First-principles data

When monoclinic ordered MnP0.25As0.75 (Pm, #6) is calculated with DFT-PBEsol, the lattice constant a is 5.336 Å, the lattice constant b is 3.295 Å, the lattice constant c is 5.925 Å, the density is 7.578 g/cm³, the mean distance to the nearest neighbour is 2.306 Å and the mean distance from As to its 6 nearest neighbours is 2.412 Å.
We ran TM on a neutral vacancy on the Ti sublattice (next to 4 C and 2 N) in tetragonal VTi3C2N2 (P4/mmm, #123) (supercell of 32 atoms) and found that its density of states within about 0.4 eV of the Fermi level is 0.405 states/eV per atom.
When the monoclinic MgNaRbO2(001) surface (C2/c, #15) (9.3-Å-thick slab) is calculated with DFT (LDA), the ionization energy is 3.8 eV.
We ran DFT-r2SCAN on hexagonal GaTi4SiC2 (P-6m2, #187) and found that its density of states within about 0.4 eV of the Fermi level is 0.359 states/eV per atom.
We ran DFT (LDA) on a Ge-on-Sb substitution in orthorhombic InMg2SbN4 (Pmn2_1, #31) (1 of 4 replaced) (remark: doubtful: the moment doesn't fit the electron count, so bands are partly filled on this k-mesh) and found that its net spin moment of the cell is 0.863 μB and its largest spin moment on one atom is 0.183 μB.
When a Ni-on-Cu substitution (next to 6 Co and 6 Cu) in rhombohedral Cu4Co3 (R-3m, #166) (doped with 25% nickel) is calculated with DFT-PBEsol, the density of states within about 0.4 eV of the Fermi level is 0.950 states/eV per atom, the spin polarisation near the Fermi level is -61.19 %, the net spin moment of the cell is 5.375 μB and the largest spin moment on one atom is 1.638 μB.
When the trigonal RuVBaO6(11-20) surface (P312, #149) (7.7-Å-thick slab) is calculated with HSE12 (remark: not the ground state), the net magnetic moment is 0.1 μB/atom.
We ran SevenNet-0 (machine-learned potential) on a neutral vacancy on the P sublattice (site 3 of 3) in monoclinic Ga7P3As2Sb2 (Cm, #8) (supercell size: 42 atoms, reference: pure elements) and found that its formation energy is 2.4 eV.
When L12 AgPt3 is calculated with DFT-PBEsol, the density of states within about 0.2 eV of the Fermi level is 0.875 states/eV per atom.
When a neutral Au-on-Th antisite in K2ThAu2Te4 (C2/m) (36-atom cell, from the pure elements) is calculated with DFT-r2SCAN (remark: doubtful: it includes the strain energy of another functional's geometry), the formation energy is 6.1 eV.
When wurtzite CdTe (P63mc) is calculated with DFT-HSE06, the calculated widest gap near the Fermi level is 1.611 eV and the calculated gap between filled and empty levels is 1.611 eV. Experimentally, CdTe (wurtzite, P63mc) has a band gap of 1.53 eV (nanostructure, micro-photoluminescence).
We ran DFT (LDA) on a sheet of NdBr3 (Cmcm) (2 layers) and found that its largest spin moment on one atom is 3.390 μB.
We ran HISS on tetragonal AlGa4Cu3La2 (P-4m2, #115) and found that its density of states within about 0.4 eV of the Fermi level is 0.354 states/eV per atom.
When a neutral vacancy on the Ag sublattice (site 2 of 3) in orthorhombic Ag5IrSc6 (Immm, #71) (supercell of 24 atoms) is calculated with HISS, the density of states within about 0.4 eV of the Fermi level is 0.538 states/eV per atom.
When Sc2Sb2Se3Te3 (Cm) is calculated with PET-OMAD-S+D3(BJ) (machine-learned potential), the shear modulus (Hill average) is 30.78 GPa, the Young's modulus (Hill average) is 76.64 GPa and the Poisson's ratio (Hill average) is 0.245.
When orthorhombic ZnMg2S2Se (Cmc2_1, #36) is calculated with HISS, the calculated widest gap near the Fermi level is 4.344 eV and the calculated gap between filled and empty levels is 4.344 eV.